First-principles data

With MACE-MPA-0 (machine-learned potential), we obtain for Ca2RhPdGa (Imm2) a Voigt–Reuss–Hill shear modulus of 30.23 GPa, an aggregate Young's modulus Y (VRH) of 78.36 GPa, a ν_VRH of 0.296, a polycrystalline longitudinal elastic wave velocity vl of 4.334 km/s, a S-wave velocity of the polycrystalline material of 2.333 km/s and a Debye temperature from elastic constants of 279.0 K.
With DFT (r2SCAN), we obtain for TaCu (Pnma) a theoretical band-gap energy of 0.00 eV.
With PBEsol+D3(BJ), we obtain for Mg6PbO8 (Fm-3m) a Voigt–Reuss–Hill shear modulus of 93.28 GPa, an aggregate Young's modulus Y (VRH) of 227.4 GPa, an elastic modulus C11 of 230.0 GPa, an elastic modulus C12 of 87.33 GPa and an elastic modulus C44 of 111.6 GPa.
Calculations on CdB2PbO6 (R-3) ((10-10) plane strained biaxially by +2.4%, remaining dimensions unchanged) with DFT (r2SCAN) yield a softest optical mode frequency at q = 0 (negative if unstable) of 108.1 cm⁻¹, an average high-frequency dielectric constant of 4.238 and a n∞ (orientational average) of 2.059.
Calculations on Al (-1.2% uniaxial strain parallel to [111]) with PET-OMat-S (machine-learned potential) yield a cell volume per atom of 16.4 Å3/atom. In the lab, unstrained Al (Fm-3m) shows a volume of 16.60 Å³/atom (diffraction).
With PBEsol+D3(BJ), we obtain for CBrN (Pmmn) (at a pressure of 8 GPa) (remark: without LO-TO splitting) a highest-frequency Γ mode without LO–TO splitting of 2238 cm⁻¹. When CBrN (Pmmn) at ambient pressure is measured, the highest zone-centre phonon is 2190 cm⁻¹ (polycrystal, 78 K, Raman).
With vdW-DF2, we obtain for CaWS4 (I41/a) a heat of formation of -1.34 eV/atom.
With hybrid DFT (HSE06), we obtain for Pt6AuAs (Fm-3m) a near-Fermi-level density of states (DOS, window half-width ≈ 0.2 eV) of 0.684 states/eV per atom.
With mBJ, we obtain for CaMg2S3 (P-3m1) a CBM effective mass of 0.59 mₑ.
With MACE-MPA-0 (machine-learned potential), we obtain for Ba2Au2SnAs (P-6m2) (remark: without LO-TO splitting) a highest-frequency Γ mode without LO–TO splitting of 141 cm⁻¹.
Calculations on α-VIr (Cmmm) (-1.5% uniaxial strain parallel to [100]) with SevenNet-l3i5 (machine-learned potential) (remark: doubtful: it relaxed to a cell whose proportions differ from the given one's by over 8%; without LO-TO splitting) yield a highest-frequency Γ mode without LO–TO splitting of 265 cm⁻¹.
Calculations on In2Ga2S3Se (Cm) with r²SCAN+D3(BJ) (remark: without LO-TO splitting) yield a highest-frequency Γ mode without LO–TO splitting of 339 cm⁻¹.
With HISS, we obtain for BaY2ZnSe5 (I4/mcm) a theoretical minimum direct band gap of 1.736 eV.
With optB88-vdW, we obtain for LaSnN2I (P21/m) (at 2 GPa) a theoretical minimum direct band gap of 1.491 eV.
With hybrid DFT (HSE06), we obtain for Rh2In3 (P-3m1) (at 4 GPa) a theoretical band-gap energy of 0.00 eV.
With PBEsol+DMFT, we obtain for Zr2Co (I4/mcm) a largest paramagnetic-state d-shell local moment at long times of 0.155 μB, a largest instantaneous d-shell moment m_inst of 1.443 μB and a quasiparticle mass renormalization of 1.131.
With r²SCAN+D3(BJ), we obtain for Na2YAsO4 (P2/m) a softest optical mode frequency at q = 0 (negative if unstable) of -310.9 cm⁻¹, an average high-frequency dielectric constant of 4.516 and a n∞ (orientational average) of 2.125.
Calculations on ordered Cd0.25Zn0.75S (Amm2) with DFT-PBEsol yield a softest optical mode frequency at q = 0 (negative if unstable) of 25.59 cm⁻¹, an isotropic average of the lattice thermal conductivity tensor at 300 K of 6.196 W m-1 K-1 and a lattice thermal conductivity (κxx + κyy + κzz)/3 at 300 K with one isotope per element of 6.348 W m-1 K-1.
Calculations on KSbS2 (C2/c) with DFT (r2SCAN) yield a heat of formation of -0.89 eV/atom.
With MACE-MPA-0 (machine-learned potential), we obtain for MgScPdCu (F-43m) a Voigt–Reuss–Hill shear modulus of 31.19 GPa, an aggregate Young's modulus Y (VRH) of 82.41 GPa, an elastic modulus C11 of 101.3 GPa, an elastic modulus C12 of 64.53 GPa, an elastic modulus C44 of 44.42 GPa and a ν_VRH of 0.321.
With HISS, we obtain for VRh (P2/m) (remark: without LO-TO splitting) a highest-frequency Γ mode without LO–TO splitting of 322 cm⁻¹.
With DFT (LDA), we obtain for MgScRh (I4mm) a cell volume per atom of 17.5 Å3/atom.
Calculations on In4BP5 (R3m) with PET-OMat-S (machine-learned potential) (remark: without LO-TO splitting) yield a highest-frequency Γ mode without LO–TO splitting of 691 cm⁻¹.
Calculations on CdAgCu (I4mm) with SOGGA (remark: doubtful) yield a Fermi-surface average of vF of 12.45 10⁵ m/s.
With BEEF-vdW, we obtain for TaNbTiSi6 (P2) a heat of formation of -0.52 eV/atom.
With PBEsol+SOC, we obtain for AgSn2 (C2/m) a near-Fermi-level density of states (DOS, window half-width ≈ 0.2 eV) of 0.402 states/eV per atom.
Calculations on ordered Rb0.6Na0.4I (Immm) with AM05 yield a heat of formation of -1.58 eV/atom.
Calculations on YTi2Ga4 (I4/mmm) with DFT (LDA) (remark: doubtful: it includes the strain energy of another functional's geometry) yield a heat of formation of -0.61 eV/atom.
With PET-OMAD-S (machine-learned potential), we obtain for Zn2HgAsI3 (Pm) a cell volume per atom of 33.4 Å3/atom.
Calculations on L12 NbRu3 (Pm-3m) (+2% uniaxial deformation along [001], cell otherwise fixed) with DFT-PBEsol yield a near-Fermi-level density of states (DOS, window half-width ≈ 0.2 eV) of 1.108 states/eV per atom, a Fermi-surface average of vF of 4.802 10⁵ m/s, a strain energy of 6.674 meV atom⁻¹ and a uniaxial stress σ (positive in tension) of 8.006 GPa.
Calculations on BaCuAgVS4 (C2) with DFT (LDA) yield a net spin moment of 0.13 μ_B/atom.
With DFT (r2SCAN), we obtain for GdScO2 (R-3m) (at a pressure of 4 GPa) a maximum local spin moment of 6.918 μB.